First-principles data

When ZnTe (P6422) (-3.6% biaxial strain in the (11-20) plane) is calculated with HSE06 hybrid DFT, the relative change in the (11-20) interplanar spacing is 3.102 %.
When Zn8SeS3Te4 (C2) is calculated with PET-OMat-S (machine-learned potential), the bulk modulus B0 is 52 GPa.
When Cd3HgSeS3 (Ima2, orthorhombic) is calculated with Stillinger-Weber (force field), the aggregate shear-wave velocity VS is 2.435 km/s and the elastic Debye temperature θD is 273.4 K.
When Mo3Pt5 (Pmm2, orthorhombic) is calculated with HSE06 hybrid DFT, the DOS within ~0.2 eV of EF is 0.614 states/eV per atom.
When TaNb2W3Al2 (C2, monoclinic) is calculated with revTPSS (remark: doubtful: it includes the strain energy of another functional's geometry), the formation energy per atom is -0.11 eV per atom.
We ran HSE12s on KAu2AsO4 (I222, orthorhombic) and found that its calculated minimum vertical band gap is 2.402 eV.
When Ta2NbMo6 (C2/m) is calculated with PET-OMat-S (machine-learned potential) (remark: without LO-TO splitting), the highest phonon wavenumber at q = 0 (without LO–TO splitting) is 244 1/cm.
We ran HSE06 hybrid DFT on Zn5CrNi2O8 (P4/mmm) and found that its calculated band gap Eg is 0.00 eV.
When ordered Si0.5Ge2.5N4 (Pm, monoclinic) is calculated with HSE06 hybrid DFT, the calculated minimum vertical band gap is 4.230 eV.
When trirutile Ta2VO6 (+2% equibiaxial strain in (100)) is calculated with r2SCAN meta-GGA (remark: not the ground state), the c-axis length is 9.308 Å, the D_calc is 7.992 g/cm³, the mean NN distance is 2.009 Å, the shortest O–neighbor distance in the first coordination shell is 1.990 Å, the maximum distance from O to its first-shell neighbors is 2.139 Å and the relative change in the (100) interplanar spacing is -2.483 %. Experimentally, unstrained Ta2VO6 (P42/mnm) has a = 4.667, c = 9.129 Å (diffraction).
When CaRuCuSi2 (I-4m2, tetragonal) (-0.5% equibiaxial strain in (001)) is calculated with HSE06 hybrid DFT, the DOS within ~0.2 eV of EF is 0.445 states/eV per atom.
We ran HSE06 hybrid DFT on CoRhBr6 (R-3) and found that its magnetic moment is 0.50 μB per atom.
When NaKSe (Cmme, orthorhombic) is calculated with DFT (PBEsol), the D_calc is 2.286 g/cm³, the mean NN distance is 2.995 Å, the cell length a is 7.063 Å, the lattice parameter b is 7.734 Å, the c-axis length is 7.503 Å and the average of the 2 shortest interatomic distances from the K site is 3.034 Å.
When Pd9AuSn2 (P4/mmm, tetragonal) is calculated with PET-OMat-S (machine-learned potential), the formation energy per atom is -0.36 eV per atom.
When Ti5Se4 (I4/m) (at 2.5 GPa) is calculated with r2SCAN meta-GGA, the relative change in volume ΔV/V0 is -2.562 %.
We ran DFT (PBEsol) on Pb3AsO4F3 (P1, triclinic) and found that its V/N is 18.7 Å³/atom.